DFT results

MnP-type ZrTe, shear strain of +3% between the [010] and [001] directions
functional: SCAN
computed band gap: 0.00 eV

YHfFe2CGe2 (space group Cm), at 7.5 GPa
functional: WC
computed band gap: 0.00 eV

Al3 Cu3 Mo1 Nb1 (space group Pmm2), +1.2% uniaxial deformation along [001]
functional: HSE
computed band gap: 0.00 eV

orthorhombic MoF₆, +1.5% uniaxial deformation along [001]
functional: M05-2X
computed band gap: 9.64 eV

Co2 Ge1 La2 (space group R3̄m)
functional: r²SCAN
computed band gap: 0.00 eV

Hf1 S8 Sn2 V1 (space group P3m1), AFM, alternating (101̄0) planes
functional: r²SCAN+D3(BJ)
computed band gap: 0.00 eV

C1 F5 N1 S2 (space group P1̄), biaxially strained by +2% in the (100) plane, cell otherwise fixed
functional: HSE06+D3
computed band gap: 4.77 eV

Mg1 Sb2 Sn2 (space group R3̄m), in the MgSn₂As₂ lattice
functional: r²SCAN
computed band gap: 0.00 eV

As2 La1 Ni1 (space group P4/nmm)
functional: optB88-vdW
computed band gap: 0.00 eV

Pt1 Te1 (space group R3̄m)
functional: vdW-DF-C09
computed band gap: 0.00 eV
measured: band gap 0 eV (a metal, no gap)

C1 N2 V3 W1 (space group Imm2), (010)-plane biaxial strain: +1.2%
functional: GGA-PBEsol
computed band gap: 0.00 eV

Al1 Ga4 In1 N6 (space group Cmmm), +1.6% [001] uniaxial strain, lateral dimensions fixed
functional: HISS
computed band gap: 2.03 eV